Calculated properties

When AgInTe₂ (space group I4̄2d, #122) is calculated with r2SCAN+rVV10, the theoretical minimum direct band gap is 0.56 eV. Experimentally, it has a smallest direct gap of 1.12 eV (300 K, absorption).
We ran DFT (r2SCAN) on Ni₄AlGe₃ (space group Cm, #8) and found that its magnetization M is 0.00 μ_B/atom.
When the (100) surface of Ca5Bi3O (space group I4/mcm) is calculated with DFT (r2SCAN), the E_vac − E_F is 2.62 eV.
We ran hybrid DFT (HSE06) on ErBi₂O₄Cl (space group P4/mmm, #123) and found that its ΔE_f is -2.08 eV per atom.
We ran DFT (r2SCAN) on Ni5S8 (space group F-43m) and found that its crystal density is 4.42 g/cm3, its signed distance to the hull of all other phases (positive above) is 60 meV per atom, its cohesion energy is 3.99 eV per atom and its D(E_F) is 0.40 per eV per atom.
We ran DFT (r2SCAN) on an Ag₂In₂SiS₆(1 1 0) slab (space group Cc, #9) (remark: may be polar) and found that its surface formation energy is 0.43 J/m^2.
We ran DFT (r2SCAN) on skutterudite CoAs₃ (space group Im3̄, #204) and found that its crystal density is 6.83 g/cm3, its signed distance to the hull of all other phases (positive above) is -77 meV per atom and its cohesion energy is 3.62 eV per atom. Experiment gives it a density of 6.73 g/cm³ (skutterudite).
When a δ-NiIn(1 1 0) slab is calculated with DFT (r2SCAN) (remark: on (110), O next to In and Ni, H to Ni), the r2SCAN final-state (FS) energy of H₂O split into neighbouring adsorbates is -0.15 eV.
When MgZnGe (space group P4/nmm, #129) is calculated with DFT (r2SCAN), the average volume per atom is 17.9 Å³ per atom.
We ran DFT (r2SCAN) on a Ni₅O₆(1 0 1̄) slab (space group C2/m, #12) (remark: on (10−1), next to Ni and O) and found that its r²SCAN barrier height ΔE‡ for dissociating adsorbed H₂ is 0.81 eV, its energy barrier for dissociating gaseous H₂ on the surface (r²SCAN) is 0.596 eV, its r2SCAN final-state (FS) energy of H₂ split into neighbouring adsorbates is 0.00 eV and its r2SCAN TS energy for H₂ dissociation relative to the gas-phase molecule and clean surface is 0.60 eV.
When Dy₂NiIr (space group P2₁/m, #11) is calculated with r2SCAN, from the Fermi surface, the average Drude plasma frequency is 3.66 eV.
We ran DFT (r2SCAN) on Tl₃TaS₄ (space group I4̄3m, #217) and found that its G-modulus is 6 GPa and its Young's modulus (Y) is 17 GPa.
We ran r2SCAN+rVV10 on KNi2In9 (space group P6/mmm) and found that its average volume per atom is 23.5 Å³ per atom. As measured, it has a volume of 23.64 Å³/atom (293 K, diffraction).
We ran r2SCAN+rVV10 on Sr₂Ni₂GeN (space group Immm, #71) and found that its ΔE_f is -0.61 eV per atom.
We ran the RPA on parting layers (on PBEsol's orbitals, with r2SCAN+rVV10's spacing and relaxation) on PbCN₂ (space group Pnma, #62) and found that its RPA exfoliation energy is 23.5 meV Å⁻².
We ran r2SCAN+rVV10 on PtSe₄ (space group P2₁/c, #14) and found that its theoretical band gap E_g is 0.00 eV.
We ran DFT (r2SCAN) on a Ti₇Ta₈WC₁₆(3̄ 1 1) slab (space group P1̄, #2) and found that its E_vac − E_F is 3.62 eV.
We ran hybrid DFT (HSE06) on La₂MgGeO₆ (space group R3̄, #148) and found that its theoretical minimum direct band gap is 6.24 eV, its crystal density is 6.69 g/cm3 and its signed distance to the hull of all other phases (positive above) is 3 meV per atom.
When Zn2Ti3O8 (space group P4332) (element: O) is calculated with GIPAW in r2SCAN-L, on the structure from r2SCAN, the mean ¹⁷O isotropic chemical shift is 426 ppm and the maximum ¹⁷O magnetic shielding span (σ_33 − σ_11) is 346 ppm.
When K₂ZnSiTe₄ (space group I4̄2m, #121) is calculated with r2SCAN+rVV10, the average volume per atom is 31.2 Å³ per atom.
When GeNbSe6 (space group P-1) is calculated with r2SCAN+rVV10, the crystal density is 5.67 g/cm3, the signed distance to the hull of all other phases (positive above) is 96 meV per atom and the cohesion energy is 3.80 eV per atom.
When titanite (CaTiSiO₅) (space group C2/c, #15) is calculated with the study of doping limits (r2SCAN, against HSE06's band edges), the E_pin(p-type) − E_VBM is 1.76 eV and the n-type doping limit below the conduction band minimum is -0.29 eV.
When mertieite (Pd₈Sb₃) is calculated with DFT (r2SCAN), the bulk elastic modulus is 146 GPa.
We ran DFT (r2SCAN) on Y2AlGe3 (space group Pnma) and found that its ΔE_f is -0.71 eV per atom.